Crystal	Space group	Theory	Result	experiment
tetragonal Bi1 N1 O1 Sr4	I4mm	r²SCAN	density 5.141 g/cm³; mean distance to the nearest neighbour 2.550 Å; lattice constant a 4.808 Å; lattice constant c 16.47 Å; mean distance from the N site to its 13 nearest neighbours 3.347 Å	-
Ac3LuO6	Cm	PBEsol	density 9.408 g/cm³; mean distance to the nearest neighbour 2.324 Å; lattice constant a 13.81 Å; lattice constant b 4.054 Å; lattice constant c 6.688 Å; β of the conventional cell 116.2 °	-
As3Se2	R-3m	PBEsol	density 5.946 g/cm³; mean distance to the nearest neighbour 2.600 Å; lattice constant a 3.680 Å; lattice constant c 27.35 Å; mean distance from the As site to its 6 nearest neighbours 2.765 Å	-
tetragonal Ag2 Cl1 Cs3	P4/mmm	HSE06	density 4.151 g/cm³; mean distance to the nearest neighbour 3.785 Å; lattice constant a 4.370 Å; lattice constant c 13.61 Å; mean distance from the Cl site to its 8 nearest neighbours 3.695 Å	-
orthorhombic C1 Hf3 N3 Zr1	Pmmm	PBEsol	density 12.11 g/cm³; mean distance to the nearest neighbour 2.259 Å; lattice constant a 3.207 Å; lattice constant b 4.529 Å; lattice constant c 6.427 Å; mean distance from the Zr site to its 6 nearest neighbours 2.280 Å	-
tetragonal Ag1 Bi1 Cu1	I4mm	PBEsol	density 10.94 g/cm³; mean distance to the nearest neighbour 2.770 Å; lattice constant a 3.335 Å; lattice constant c 10.39 Å; mean distance from the Bi site to its 14 nearest neighbours 3.174 Å	-
rhombohedral Ca3 Ga2 Pb6 Sr1	R3m	r²SCAN	density 7.370 g/cm³; mean distance to the nearest neighbour 3.169 Å; lattice constant a 6.609 Å; lattice constant c 28.42 Å; mean distance from the Pb site to its 6 nearest neighbours 3.217 Å	-
orthorhombic Mo4 Nb1 Ti1	Cmm2	r²SCAN	density 9.053 g/cm³; mean distance to the nearest neighbour 2.714 Å; lattice constant a 3.175 Å; lattice constant b 4.523 Å; lattice constant c 13.40 Å; mean distance from the Ti site to its 8 nearest neighbours 2.744 Å	-
alpha-zirconium monosilicide	Pnma	r²SCAN	density 5.609 g/cm³; mean distance to the nearest neighbour 2.601 Å; lattice constant a 7.007 Å; lattice constant b 3.794 Å; lattice constant c 5.314 Å; shortest distance from Zr to another atom 2.739 Å	density = 5.56 g/cm³ (B27 orthorhombic), a = 6.993, b = 3.784, c = 5.3 Å (powder, Debye-Scherrer XRD, on the paper's own axes)
cubic Bi3 In4 Ni4 Sb1	P-43m	r²SCAN	density 9.370 g/cm³; mean distance to the nearest neighbour 2.715 Å; lattice constant a 6.347 Å; mean distance from Sb to its 4 nearest neighbours 2.646 Å; mean distance from Bi to its 4 nearest neighbours 2.784 Å	-
Li2HgSe	Fm-3m	HSE06	density 6.300 g/cm³; mean distance to the nearest neighbour 2.929 Å; lattice constant a 6.763 Å; mean distance from the Li site to its 8 nearest neighbours 2.929 Å	-
tetragonal Ba1 Ca1 F1 Sb1	P4/nmm	HSE06	density 4.420 g/cm³; mean distance to the nearest neighbour 2.918 Å; lattice constant a 4.943 Å; lattice constant c 9.784 Å; mean distance from the Sb site to its 4 nearest neighbours 3.118 Å	-
orthorhombic Hf1 Sc2 Te4	Cmmm	r²SCAN	density 6.572 g/cm³; mean distance to the nearest neighbour 2.902 Å; lattice constant a 8.384 Å; lattice constant b 11.55 Å; lattice constant c 4.064 Å; mean distance from the Te site to its first shell of neighbours 2.916 Å	-
trigonal Pt2 S5 Se1 Zr1	P3m1	r2SCAN+D3(BJ)	density 6.604 g/cm³; mean distance to the nearest neighbour 2.458 Å; lattice constant a 3.601 Å; lattice constant c 16.14 Å; mean distance from the Zr site to its 6 nearest neighbours 2.601 Å	-
tetragonal Ga4 Hf1 Sb4 Ta3	I4mm	r²SCAN	density 10.52 g/cm³; mean distance to the nearest neighbour 2.765 Å; lattice constant a 5.279 Å; mean distance from the Ta site to its 9 nearest neighbours 2.861 Å	-
Cr4In	P-1	r²SCAN	density 8.223 g/cm³; mean distance to the nearest neighbour 2.499 Å; mean distance from In to its 14 nearest neighbours 2.782 Å	-